ordered W<sub>0.5</sub>Mo<sub>0.5</sub>N in #25, Sb dopant on a W site (SbW), 12.5% Sb by DFT (PBEsol) -> density of electronic states g(E) within roughly 0.4 eV on either side of the Fermi level 0.472 states/eV per atom
Ni in Fm-3m, (001) surface, 6.9 Å film by DFT (PBEsol) -> electron work function 5.03 eV [experiment: work function = 5.22 eV ((001) face)]
TlI in #63, 2D form, 2 layers by DFT-LDA -> calculated band gap 2.17 eV [experiment: bulk TlI (Cmcm): band gap = 2.8 eV]
ordered NbBr<sub>2.5</sub>Cl<sub>1.5</sub> in #8 by PBE+D3(BJ) -> shear modulus (VRH average) 8.20 GPa, E<sub>VRH</sub> 20.99 GPa, largest normal-mode wavenumber at the simulation cell's Brillouin-zone center 348.1 cm^-1, mixing energy relative to NbCl<sub>4</sub> and NbBr<sub>4</sub> in the C2/m structure 13.40 meV atom⁻¹
LaSnPb2 in P4/mmm by MACE-MPA-0 (machine-learned potential) -> shear modulus (VRH average) 20.73 GPa, E<sub>VRH</sub> 54.90 GPa, largest normal-mode wavenumber at the simulation cell's Brillouin-zone center 111.5 cm^-1, mixing energy relative to LaPb<sub>3</sub> and LaSn<sub>3</sub> in the Pm-3m structure 8.224 meV atom⁻¹, Poisson's ratio ν<sub>H</sub> in the Hill approximation 0.324, polycrystalline P-wave velocity 2.905 km s⁻¹
ordered Cs<sub>0.5</sub>Rb<sub>0.5</sub>O(100) in #44, 4.2 Å film by PBE+D3 (remark: doubtful: it includes the strain energy of another functional's geometry) -> surface formation energy 0.43 J/m^2
In in Fm-3m, (001) surface, 16.8 Å film by DFT (PBEsol) (remark: doubtful: it includes the strain energy of another functional's geometry) -> surface formation energy 0.49 J/m^2 [experiment: In (phase not stated): mean surface energy = 0.674 J/m² (high temperature, printed temperature unit doubtful)]
ScGaO3 in R3c by PBE+rVV10L (remark: doubtful: it includes the strain energy of another functional's geometry) -> mixing energy relative to Sc<sub>2</sub>O<sub>3</sub> and Ga<sub>2</sub>O<sub>3</sub> in the R-3c structure 27.86 meV atom⁻¹
3R-TaS<sub>2</sub>, 2D form, 2 layers by optB88-vdW -> electron work function 6.24 eV [experiment: TaS2 (P63/mmc): work function = 5.6 eV]
body-centered cubic K, substitutional La impurity (LaK), 1 in 32 by DFT (PBE) -> unit-cell edge length a 5.235 Å, average of the 8 shortest interatomic distances from the doping site 4.420 Å, relative change in volume per atom -2.450 %
W3MoS6Se2 in Cm by PET-OMat-S+D3(BJ) (machine-learned potential) -> V/N 18.1 Å3/atom
WRuIr<sub>2</sub>O<sub>8</sub> in #65, neutral missing O atom (VO) (next to 1 Ir, 1 Ru and 1 W), 24-atom cell by DFT-LDA -> density of electronic states g(E) within roughly 0.4 eV on either side of the Fermi level 0.354 states/eV per atom
wurtzite GaSb in P63mc, (11-20) surface, 6.4 Å film by DFT (r2SCAN) -> E<sub>vac</sub> − E<sub>CBM</sub> 4.43 eV [experiment: GaSb (zinc blende, F-43m): electron affinity = 4.06 eV]
rock-salt YSb(001) in #225, 12.2 Å film by r2SCAN+rVV10 -> electron work function 4.12 eV
Li<sub>2</sub>La<sub>2</sub>Si<sub>3</sub> in #63 by DFT (PBEsol) -> formation energy -0.65 eV/atom
WVS₄ in P6̄m2, arsenic-for-sulfur substitution (next to 3 V), 6.25% As doping by DFT (PBE) -> density of electronic states g(E) within roughly 0.4 eV on either side of the Fermi level 0.342 states/eV per atom, spin polarization near the Fermi level -6.70 %, total magnetization of the cell 3.232 μB, largest atomic spin magnetic moment 0.922 μB
ordered Sn<sub>0.75</sub>Ge<sub>0.25</sub>Se<sub>2</sub> in #164, Ga dopant on a Sn site (GaSn) (site 1 of 2), 1 in 9 by PET-OMat-S+D3(BJ) (machine-learned potential) -> ΔE<sub>sub</sub> 0.34 eV
hexagonal GaS by r2SCAN+D3(BJ) -> hole effective mass m<sub>h</sub>* harmonically averaged over directions 0.421 mₑ
Bi<sub>2</sub>Te<sub>3</sub> in #166, 2D form, 2 layers by MS2 -> ionization energy 5.07 eV [experiment: Bi2Te3 (R-3m): ionisation energy = 5.3 eV (photoemission threshold)]
r-BN in #160, 2D form, 1 layer by rev-vdW-DF2 -> electron band mass 0.95 mₑ
Bi<sub>3</sub>SbTe<sub>6</sub>, neutral missing Te atom (VTe) (site 1 of 6) in a sheet, 20-atom cell by PBEsol+D3(BJ) -> E<sub>vac</sub> − E<sub>CBM</sub> 4.47 eV
ordered In<sub>0.5</sub>Al<sub>0.5</sub>P(11-20) in #160, 8.0 Å film by DFT-LDA -> surface formation energy 0.86 J/m^2
ordered Hf<sub>0.75</sub>Zr<sub>0.25</sub>Se<sub>2</sub> in #164 by PBE+D3(BJ) -> formation energy -1.34 eV/atom
PdPb<sub>2</sub> in #140 by DFT (PBE) -> V/N 24.4 Å3/atom [experiment: volume = 22.95 Å³/atom (diffraction)]
MgZnO2 in P4/mmm, (110) surface, 10.6 Å film by DFT-LDA -> ionization energy 4.62 eV
NbWMo<sub>2</sub>S<sub>8</sub> in #25, Br dopant on a S site (BrS) (next to 1 Mo and 2 Nb), 1 in 16 by r2SCAN+rVV10 (remark: doubtful: it includes the strain energy of another functional's geometry) -> ΔE<sub>sub</sub> -0.21 eV
ZnI2O6 in P3, sheet, 1 layer by PBEsol+D3 -> calculated direct gap E<sub>g</sub>,dir 3.631 eV
YScN<sub>2</sub>(110) in #123, 9.5 Å film by DFT (PBE) -> surface formation energy 0.90 J/m^2
rutile TiO<sub>2</sub>(101), 9.9 Å film by HSE03 -> calculated band gap 3.45 eV [experiment: bulk TiO2 (rutile, P42/mnm): band gap = 3.05 eV (approximate)]
NaCl in R-3m by HSE06@PBE -> calculated band gap 6.49 eV [experiment: NaCl (Fm-3m): band gap = 8.5 eV]
LuAg in #221, Cd dopant on an Ag site (CdAg), 1 in 16 by DFT (PBE) -> unit-cell edge length a 3.567 Å, average of the 8 shortest interatomic distances from the doping site 3.133 Å, relative change in volume per atom 0.639 %
InAlO<sub>3</sub>(010) in #9, 12.3 Å film by PBE+D3 -> calculated band gap 2.03 eV